{"compound": "C4LaNi2", "space_group": "I4_1/amd", "method": "vdW-DF", "remark": "doubtful: it includes the strain energy of another functional's geometry", "ΔH_f [eV/atom]": 0.6}
{"compound": "CoIr2Nb", "space_group": "Ama2", "method": "RPA@r2SCAN", "energy relative to the Cmcm phase [meV atom⁻¹]": 13.90}
{"compound": "Au4Se5Te", "space_group": "I4/m", "system": "at the lattice parameters of Ag4TeSe5", "method": "BEEF-vdW", "electronic density of states near the Fermi level (within about 0.2 eV) [states/eV per atom]": 0.460}
{"compound": "Co5Ni5Pd2", "space_group": "C2/m", "system": "biaxial ε_∥ = -3%, (010) plane", "method": "PET-OMat-S (machine-learned potential)", "ΔE vs. the undeformed cell [meV atom⁻¹]": 17.66, "⟨σ_∥⟩ (tension positive) [GPa]": -8.790}
{"compound": "beta-tridymite silica", "method": "PBEsol", "atomic volume [Å3/atom]": 17, "measured": "volume 15.23 Å³/atom (diffraction)"}
{"compound": "In5SbSe9", "space_group": "P31m", "method": "HSE06+D3(BJ)", "calculated minimum vertical band gap [eV]": 1.624}
{"compound": "ZnSnSCl2", "space_group": "Cmcm", "system": "-1.6% uniaxial strain along [001]", "method": "HSE06", "calculated bandgap energy [eV]": 3.1}
{"compound": "Ge2Ta2W", "space_group": "P4/mbm", "system": "biaxial ε_∥ = -3%, (001) plane", "method": "LDA", "atomic volume [Å3/atom]": 15}